Computed values

| Compound | Space group | System | Theory | Remark | Volume [A^3/atom] | measured |
|---|---|---|---|---|---|---|
| rhombohedral Bi | R-3m, No. 166 | - | r2SCAN meta-GGA | - | 36.7 | volume 35.39 Å³/atom (diffraction) |
| IrCuAl6 | P-6m2 | at 2.5 GPa | revTPSS | - | 14.9 | - |
| SnGe5 | Imm2 | +2.4% biaxial strain in the (100) plane | MACE-MPA-0 (machine-learned potential) | - | 25.9 | - |
| tetragonal AlLaO₃ | I4/mcm, No. 140 | -3% uniaxial strain parallel to [001] | DFT (PBE) | - | 11.0 | unstrained AlLaO3 (Pm-3m): volume 11.11 Å³/atom (diffraction) |
| BaCaHf2O6 | Pm | - | DFT (PBEsol) | - | 14.0 | - |
| cubic GeNi₂Ru | Fm-3m, No. 225 | - | DFT (PBE) | - | 12.5 | - |
| BaSrTi2O6 | Pmm2 | +1.6% uniaxial strain along [001] | r2SCAN meta-GGA | - | 12.6 | - |
| orthorhombic CdHg₂Se₃ | Imm2, No. 44 | - | MACE-MPA-0 (machine-learned potential) | - | 30.8 | - |
| trigonal AlInN₂ | P3m1, No. 156 | +2% uniaxial strain parallel to [0001] | PET-OMat-S (machine-learned potential) | - | 13.4 | - |
| orthorhombic CrTe₃Zn₂ | Imm2, No. 44 | P = 3 GPa | SevenNet-0 (machine-learned potential) | - | 28.1 | - |
| hexagonal BCIn | P-6m2, No. 187 | - | DFT (PBEsol) | - | 11.9 | - |
| tetragonal N₄NbTi₃ | P4/mmm, No. 123 | - | MACE-MPA-0 (machine-learned potential) | - | 9.9 | - |
| monoclinic Co₃NiSi₈ | C2/m, No. 12 | -1.2% uniaxial strain parallel to [001] | DFT (PBE) | - | 12.9 | - |
| rhombohedral CGePbSn | R3m, No. 160 | - | DFT-LDA | - | 23.2 | - |
| high-temperature clinoenstatite (MgO₃Si) | C2/c, No. 15 | -2% uniaxial strain parallel to [001] | PET-MAD-S 1.6 (machine-learned potential) | - | 10.7 | unstrained MgO3Si (Pbca): volume 10.41 Å³/atom (diffraction) |
| MoC | F-43m | - | LDA+SOC | - | 12.3 | - |
| orthorhombic Nb₅P₆Ta | Imm2, No. 44 | biaxially strained by +1.2% in the (010) plane | DFT (PBE) | - | 16.2 | - |
| trigonal Au₂Cd₂O₅ | P-3m1, No. 164 | - | PBE+D3(BJ) | - | 13.0 | - |
| orthorhombic MoNb₂ReS₈ | Pmm2, No. 25 | -0.8% uniaxial strain parallel to [100] | GFN1-xTB (tight binding) | - | 16.1 | - |
| K3Sb | P63/mmc | - | PET-OMat-S (machine-learned potential) | - | 44.2 | volume 42.02 Å³/atom (diffraction) |
| Mo3ReS8 | Imm2 | -2.4% uniaxial strain along [100] | GFN1-xTB (tight binding) | doubtful: it relaxed to a cell whose proportions differ from the given one's by over 8% | 17.5 | - |
| tetragonal Al₂BiO₆Sc | I-42m, No. 121 | - | DFT (PBE) | - | 10.4 | - |
| tetragonal F₂Na₅P | P4/mmm, No. 123 | P = 12 GPa | PBE+D3(BJ) | - | 14.7 | - |
| Tl2MnF6 | P42/mnm | - | PBE+U | - | 17.4 | - |